C10H15N3O8 (P1) (at 4 GPa) was studied in SevenNet-l3i5+D3(BJ) (machine-learned potential), where its average volume per atom equals 7.4 Å³/atom. In the lab, C10H15N3O8 (P1) at ambient pressure shows a volume of 8.78 Å³/atom (291 K, diffraction).
Within HSE06 hybrid DFT, Zr2MnZn (P4/mmm) is found to have a bulk modulus of 130 GPa.
Within rev-vdW-DF2, orpiment (arsenic trisulfide) (P2_1/c) (ε_biax = -2% in the (010) plane) is found to have a computed energy gap of 1.41 eV. When unstrained As2S3 (monoclinic alpha (orpiment), P21/c) is measured, the band gap is 2.7 eV (optical absorption).
GaCoF6 (R-3) (+1.5% uniaxial strain along [0001]) was studied in r2SCAN meta-GGA, where its mean ε_trans equals -0.739 %.
YGa3 (Pm-3m) was studied in r2SCAN meta-GGA, where its crystallographic density Dx equals 6.471 g/cm3, its average distance from each atom to its closest neighbor equals 3.002 Å, its lattice constant a equals 4.245 Å and its ⟨d⟩ from the Ga site to its 12 NNs equals 3.002 Å.
Pb6SiGeO2 (P4/mmm) was studied in HISS (remark: doubtful), where its density of states within about 0.2 eV of the Fermi energy equals 0.141 states/eV per atom.
Within DFT-LDA, Sr3ZnSb2O9 (P-3m1) is found to have a me* of 0.18 mₑ.
Within BEEF-vdW, potassium oxide (K2O) (Pnma) is found to have an elastic Debye temperature θD of 247.8 K.
Within WC, CaMoO3 (I4/mcm) (fixed SrMoO3 cell) is found to have a density of states within about 0.4 eV of the Fermi energy of 0.485 states/eV per atom.
Within r2SCAN+D3(BJ), GaBi5 (C2/c) (under 6 GPa pressure) is found to have a reflectance (589 nm) of 78.42 %, a n at 589 nm of 2.449, an extinction coefficient κ (λ = 589 nm) of 5.787, a n at 193 nm of 0.394 and an extinction coefficient κ (λ = 193 nm) of 2.333.
Within vdW-DF2, LaNiCd (P-62m) is found to have a computed energy gap of 0.00 eV.
Within r2SCAN meta-GGA, Ag3Zn2F7 (I4/mmm) (under 16 GPa pressure) is found to have an average volume per atom of 11.6 Å³/atom.
AsOFCl2 (P2_1/c) (under 4 GPa pressure) was studied in r2SCAN+D3(BJ), where its lattice constant a equals 8.454 Å, its b-axis lattice constant equals 5.604 Å, its cell parameter along the c axis equals 8.502 Å, its crystallographic density Dx equals 3.313 g/cm3, its average distance from each atom to its closest neighbor equals 1.823 Å and its minimum distance from O to its nearest neighbors equals 1.617 Å.
CsLiInBi (R3m) was studied in DFT (PBEsol) (remark: doubtful), where its mean high-frequency relative permittivity equals 14.19 and its polarization-averaged long-wavelength refractive index equals 3.767.
NbPtS4 (P2/m) was studied in LAK, where its computed energy gap equals 0.00 eV.
211 MAX phase vanadium aluminum carbide was studied in r2SCAN meta-GGA, where its average volume per atom equals 11.8 Å³/atom.
Within vdW-DF2, V7Cu (I4/mmm) is found to have a density of states within about 0.2 eV of the Fermi energy of 1.390 states/eV per atom.
Nb7Ru (I4/mmm) was studied in r2SCAN meta-GGA, where its average volume per atom equals 17.3 Å³/atom.
TaV2Nb2Si10 (I4/mmm) (under 5 GPa pressure) was studied in PET-OMat-S (machine-learned potential), where its average volume per atom equals 13.7 Å³/atom.
Within DFT (PBEsol), TiRuAl (Amm2) (uniaxially strained by +1.5% along [001]) is found to have an average volume per atom of 15.2 Å³/atom.
TaRhCo4 (F-43m) was studied in DFT (PBEsol), where its average volume per atom equals 12.0 Å³/atom.
Within PET-OMat-S (machine-learned potential), Sr3Mg4La (P4/mmm) is found to have a bulk modulus of 22 GPa.
VIr4Fe3 (I4/mmm) was studied in r2SCAN meta-GGA (remark: not the ground state; doubtful), where its average volume per atom equals 13.5 Å³/atom.
MnNi6Hg (P-6m2) was studied in r2SCAN meta-GGA, where its average volume per atom equals 12.2 Å³/atom.